Task: estimate the PBE0@PBE result for SnSSe [P-3m1] (ε_biax = -2.4% in the (0001) plane).
Answer: theoretical lowest direct bandgap 2.512 eV

Task: estimate the PET-OMAD-S (machine-learned potential) result for β-silicon nitride [P63/m] (at p = 1.5 GPa).
Answer: relative enthalpy ΔH vs. the P31c polymorph 2.510 meV/atom

Q: What does MACE-MPA-0 (machine-learned potential) give for Al2GaP2As [P3m1]?
A: The atomic volume is 21.6 Å³/atom.

Q: What does GGA-PBEsol give for ordered Hf0.25Zr0.75O2 [I-42m]?
A: The D_calc is 7.283 g/cm3, the average nearest-neighbor distance ⟨dNN⟩ is 2.067 angstrom, the a is 5.060 angstrom and the c-axis length is 20.66 angstrom.

Task: estimate the RPBE result for Cd4Sn3Pb [I-42m].
Answer: DOS near EF (about ±0.2 eV) 0.602 states/eV per atom

Task: estimate the PET-OMAD-S+D3(BJ) (machine-learned potential) result for wurtzite beryllium oxide [P63mc] (under uniaxial strain of -0.8% in the [0001] direction).
Answer: atomic volume 6.7 Å³/atom
Experimentally, unstrained BeO (P63mc) has a volume of 6.90 Å³/atom (diffraction).

Task: estimate the r2SCAN+rVV10 result for ordered Ta0.5Nb0.5Al3 [C2/m] (C2/m ordered phase, 83% dissimilar pairs).
Answer: DOS near EF (about ±0.4 eV) 0.134 states/eV per atom

Task: estimate the GGA-PBEsol result for Cd5S2Se2Te [Imm2].
Answer: a 4.289 angstrom, unit-cell parameter b 21.51 angstrom, c-axis length 6.034 angstrom, D_calc 5.439 g/cm3 and average nearest-neighbor distance ⟨dNN⟩ 2.587 angstrom

Q: What does r²SCAN give for rubidium tetrafluoroferrate(III) [P4/mmm] (ε_biax = +1% in the (001) plane)?
A: The atomic volume is 16.3 Å³/atom.
When unstrained RbFeF4 (Pbcm) is measured, the volume is 15.10 Å³/atom (diffraction).

Task: estimate the r²SCAN result for hafnium germanate [R-3m].
Answer: D_calc 8.846 g/cm3, average nearest-neighbor distance ⟨dNN⟩ 2.100 angstrom, a 3.431 angstrom, c-axis length 17.40 angstrom and mean Ge-site bond distance (CN = 8) 2.091 angstrom

Task: estimate the HSE result for SnPtS2Se2 [P2/m].
Answer: theoretical energy gap 0.82 eV

Q: What does r2SCAN+rVV10 give for ordered Mg0.5Cd0.5S [I-42d] (remark: doubtful: it includes the strain energy of another functional's geometry)?
A: The E_form is -1.25 eV/atom.

Task: estimate the r²SCAN result for K4PbO4 [P-1] (at p = 0.5 GPa).
Answer: longest O–X distance (X = first-shell neighbor) 2.093 angstrom and ΔV/V0 -1.394 %

Q: What does GGA-PBEsol give for Zn2HfSnO6 [R3] (-0.8% biaxial strain in the (11-20) plane)?
A: The ΔE vs. the undeformed cell is 1.476 meV/atom and the average in-plane stress (σxx + σyy)/2 (tensile > 0) is -2.368 GPa.

Task: estimate the GGA-PBEsol result for cubic hafnium oxide.
Answer: atomic volume 10.5 Å³/atom
Measurements on it find a volume of 11.15 Å³/atom (diffraction).

Q: What does r²SCAN give for Ta2Nb4AsP5 [Imm2] (under uniaxial strain of +1% in the [001] direction)?
A: The longest Ta–X distance (X = first-shell neighbor) is 2.593 angstrom and the mean transverse strain ε_trans is -0.249 %.

Q: What does WC give for ZrNb2N3 [Immm]?
A: The DOS near EF (about ±0.2 eV) is 0.387 states/eV per atom.

Q: What does DFT-LDA give for TaReS4 [P-6m2]?
A: The DOS near EF (about ±0.2 eV) is 0.718 states/eV per atom.

Task: estimate the PBEsol+D3 result for zinc silicon nitride [R3m] (at p = 3 GPa).
Answer: atomic volume 10.2 Å³/atom

Q: What does LAK give for ordered Sn0.5Ge0.25Si0.25 [P-4m2]?
A: The theoretical energy gap is 0.26 eV.

Task: estimate the GGA-PBE result for CsCl-type HfOs.
Answer: a 3.254 angstrom, D_calc 17.76 g/cm3 and average nearest-neighbor distance ⟨dNN⟩ 2.818 angstrom
When it is measured, a = 3.239 Å (diffraction).

Q: What does PBE0 give for cubic barium zirconate [Pm-3m] (ε_biax = +1.5% in the (001) plane)?
A: The theoretical energy gap is 5.28 eV.
Experiment gives unstrained BaZrO3 (cubic perovskite, Pm-3m) a band gap of 5.3 eV.

Task: estimate the rev-vdW-DF2 result for TaNb4CN4 [Amm2] (at p = 12 GPa).
Answer: DOS near EF (about ±0.2 eV) 0.306 states/eV per atom

Q: What does GFN1-xTB (tight binding) give for 4H-germanium (ε_biax = -2% in the (0001) plane)?
A: The ΔE vs. the undeformed cell is 9.020 meV/atom and the average in-plane stress (σxx + σyy)/2 (tensile > 0) is -3.030 GPa.